1. YAgSSe (Cmm2, no. 35), +2.25% uniaxial strain along [010]: DFT (PBEsol) volume 22.4 Å³ per atom
2. TaFe3Ni2 (Fmm2): DFT (PBEsol) volume 12.2 Å³ per atom
3. BeZn3S4 (P-4m2): MACE-MPA-0+D3(BJ) (machine-learned potential) volume 18.0 Å³ per atom
4. paraelectric barium aluminum oxide, +1.5% uniaxial strain along [0001]: rigid-ion Morse (force field) volume 14.9 Å³ per atom [measured: unstrained BaAl2O4 (P6322): volume = 14.88 Å³/atom (diffraction)]
5. r-BN (R3m): rev-vdW-DF2 volume 8.9 Å³ per atom [measured: BN (F-43m): volume = 5.91 Å³/atom (diffraction)]
6. Pb6SnSe7 (I4/mmm, no. 139): DFT (r2SCAN) volume 29.2 Å³ per atom
7. MoRh (P4/mmm, no. 123): hybrid DFT (HSE06) volume 14.2 Å³ per atom
8. Al6N2P2SbAs (P1): hybrid DFT (HSE06) volume 17.8 Å³ per atom
9. Rb2CdZrO4 (I-4, no. 82): DFT (r2SCAN) volume 20.0 Å³ per atom
10. Ba2IrAgN (P4/mmm): r2SCAN-L volume 25.6 Å³ per atom
11. Ni2Cu3Al3 (P-62m, no. 189): DFT (r2SCAN) volume 12.3 Å³ per atom
12. IrRh2Al3 (P4/mmm): PET-OMAD-S (machine-learned potential) volume 13.2 Å³ per atom
13. MgAu2Al (P4/mmm, no. 123): BEEF-vdW volume 17.5 Å³ per atom
14. In2Ge2O7 (P21/c): DFT (r2SCAN) volume 12.8 Å³ per atom [measured: In2Ge2O7 (C2/m): volume = 12.54 Å³/atom (diffraction)]
15. MgTiCuZn (F-43m, no. 216), +2% biaxial strain in the (110) plane: DFT-LDA volume 14.9 Å³ per atom
16. WSe2 (tungsten(IV) selenide) (P42/mnm, no. 136): DFT (PBEsol) volume 20.9 Å³ per atom [measured: WSe2 (P63/mmc): volume = 20.15 Å³/atom (diffraction)]